- γ-nitrogen, at 3 GPa: HSE06+D3 (remark: doubtful: two programs disagree under rVV10) lattice constant a 3.595 Å, shortest distance from N to its first shell of neighbours 1.101 Å, longest distance from N to its first shell of neighbours 1.101 Å, change in volume -25.90 %
- LaHI2 (space group P63/mmc): rVV10 lattice constant a 4.245 Å, lattice constant c 15.46 Å, density 5.419 g/cm³, mean distance to the nearest neighbour 2.876 Å
- ordered Sr0.2Ca0.8O (space group No. 12), +1.6% biaxial strain in the (001) plane: DFT-r2SCAN lattice constant a 11.61 Å, lattice constant b 3.495 Å, lattice constant c 8.427 Å, density 3.680 g/cm³, mean distance to the nearest neighbour 2.384 Å, shortest distance from Ca to its first shell of neighbours 2.339 Å
- RbAg2AuS2 (space group No. 12), +0.8% biaxial strain in the (010) plane: DFT-r2SCAN lattice constant a 10.46 Å, lattice constant b 5.759 Å, lattice constant c 5.724 Å, density 5.418 g/cm³, mean distance to the nearest neighbour 2.563 Å, shortest distance from Rb to its first shell of neighbours 3.569 Å
- AlGaNP (space group No. 1), +1.5% uniaxial strain along [100]: DFT-r2SCAN lattice constant a 6.118 Å, lattice constant b 6.032 Å, lattice constant c 6.159 Å, density 3.824 g/cm³, mean distance to the nearest neighbour 2.051 Å, shortest distance from P to its first shell of neighbours 2.248 Å
- K (space group Im-3m): DFT-r2SCAN lattice constant a 5.346 Å, density 0.850 g/cm³, mean distance to the nearest neighbour 4.630 Å, shortest distance from K to its first shell of neighbours 4.630 Å, longest distance from K to its first shell of neighbours 4.630 Å [experimental value: a = 5.33 Å (bcc, 300 K), density = 0.86 g/cm³ (cubic, 293 K)]
- InSnTe (space group No. 166): r²SCAN+rVV10 lattice constant a 4.450 Å, lattice constant c 37.62 Å, density 5.577 g/cm³, mean distance to the nearest neighbour 2.812 Å
- BaSe3 (space group P-421m): DFT-PBEsol lattice constant a 7.219 Å, lattice constant c 4.134 Å, density 5.770 g/cm³, mean distance to the nearest neighbour 2.627 Å [experimental value: a = 7.287, c = 4.252 Å (single crystal, single-crystal X-ray diffraction), density = 5.52 g/cm³ (BaS3 type, X-ray powder diffraction)]